Calculated properties

1. MgHgSn2As4 in I-4, (100) surface: r2SCAN+rVV10 surface energy 0.69 J/m2
2. Co8 F4 O16 P3 Sb1 in P1: r2SCAN+U bulk modulus 123 GPa
3. Sc11VW12O48 in P2/m: r2SCAN+U largest atomic moment 1.55 μB, magnetisation 0.00 T, lead of parallel spins over the best other order -1 meV per magnetic atom
4. Ag2 Hg1 Sn1 Te4 in I4̄2m: HSE06 energy of formation -0.25 eV/atom
5. Cl2 Se2 U1 in C2/m: r2SCAN+rVV10 volume 28.0 Å³/atom
6. Mg1 O6 Ta2 in P4₂/mnm: r2SCAN calculated band gap 3.39 eV; vs lab value: band gap = 4.28 eV (absorption edge in optical transmission)
7. (110) Zn₂SiO₄ phase II surface: r2SCAN ionization energy 7.91 eV
8. 2H-MoTe₂ in P6₃/mmc: r2SCAN+D4 energy of formation -0.31 eV/atom; vs lab value: MoTe2 (P21/m): formation enthalpy = -84 kJ/mol (powder, 298.15 K, quoted from O'Hare and Hope)
9. K2ZrO3 in Pnma: r2SCAN+rVV10 calculated band gap 4.37 eV
10. wulfenite (PbMoO₄) in I4₁/a: DD-RSH-CAM with spin-orbit coupling calculated excess of the least direct gap over the band gap by DD-RSH-CAM 0.15 eV
11. Mg12 Nd1 in I4/mmm: r2SCAN volume 23.9 Å³/atom; vs lab value: volume = 24.24 Å³/atom (diffraction)
12. Bi2 Mn1 Zr4 in I4/mcm: r2SCAN bulk modulus 77 GPa
13. Cd1 S4 Sb2 in C2/m: r2SCAN+rVV10 density 4.68 g/cm³, energy above competing phases 12 meV/atom, cohesive energy 3.19 eV/atom
14. O4 Pb3 in P4₂/mbc, H interstitial: the study of a defect (r2SCAN, against HSE06's band edges) defect's formation energy in mid-gap, under the growth that favours it 0.50 eV
15. (101̄2) N1 Si3 V5 surface in P6₃/mcm: r2SCAN surface energy 2.42 J/m2
16. alpha-BiFeO₃: r2SCAN with spin-orbit coupling weak moment per magnetic atom 0.041 μB, canting angle 0.50 °